Computed values

intermetallic MnFePtPd9 (P3m1, No. 156) by PBEsol → mean atomic volume 14 Å3/atom
rhombohedral Pb3P2O8 by PBE (remark: doubtful: it includes the strain energy of another functional's geometry) → E_form -1.8 eV/atom; vs expt.: Pb3P2O8 (C2/c): formation enthalpy -2.068 eV/atom (298.15 K)
C15 CaAl2, under 2 GPa by CHGNet 0.3.0 (machine-learned potential) (remark: without LO-TO splitting) → maximum zone-center phonon frequency (no LO-TO splitting) 309 cm^-1
Co4GeSi3 (R3, No. 146) by r2SCAN → mean atomic volume 11 Å3/atom
Mg4SnSiO8 (F-43m, No. 216), biaxially strained by +3% in the (001) plane by PBE → mean atomic volume 11 Å3/atom
Na2PtCl6 (Fm-3m) by HSE06@PBE → calculated VBM–CBM gap 3.0 eV
CsS2O6 (Fd-3m, No. 227) by r2SCAN → E_form -0.7 eV/atom
V2H (C222) by PBE+U → calculated VBM–CBM gap 0.0 eV; vs expt.: VH0.5 (alloy): band gap 0 eV (a metal, no gap)
intermetallic NbWIr6 (P-6m2, No. 187), -1% axial strain in the [0001] direction by PBEsol → density of states within about 0.2 eV of the Fermi energy 0.432 states/eV per atom, E_strained − E_unstrained 2.965 meV per atom, σ (uniaxial, tension positive) -6.325 GPa
K6ZnS4 (P63mc) by PBEsol (remark: doubtful) → hole conductivity effective mass (directional harmonic mean) 1.372 m0
GeSi3O8 (Cmmm, No. 65), biaxially strained by -3% in the (010) plane by rigid-ion Morse (force field) → E_strained − E_unstrained 35.60 meV per atom, average of the two in-plane principal stresses (tension taken as positive) -23.27 GPa
Na2LiSbO4 (P-6m2, No. 187), biaxially strained by +1% in the (0001) plane by HSE03 → calculated VBM–CBM gap 0.0 eV
LiNbO3 (lithium metaniobate) (C2/m, No. 12), +1.6% axial strain in the [010] direction by PBEsol → cell length a 4.999 Å, b 9.778 Å, c-axis length 5.046 Å, mass density 4.054 g/cc, mean nearest-neighbour distance 1.964 Å, shortest bond length from Li to its first coordination sphere 2.033 Å; vs expt.: unstrained LiNbO3 (R3c): density 4.64 g/cm³ (298 K)
CsI (Fm-3m) by PBE+D3(BJ) (remark: without LO-TO splitting) → maximum zone-center phonon frequency (no LO-TO splitting) 65 cm^-1; vs expt.: CsI (Pm-3m): highest zone-centre phonon 63.71 cm⁻¹ (measured phonon dispersion)
Zn2HfSnO6 (R3) by WC → calculated VBM–CBM gap 2.6 eV
BaSrHfTiO6 (Pmmm, No. 47), +1% equibiaxial strain in (001), other strain components zero by PBE → E_strained − E_unstrained 2.994 meV per atom, average of the two in-plane principal stresses (tension taken as positive) 3.715 GPa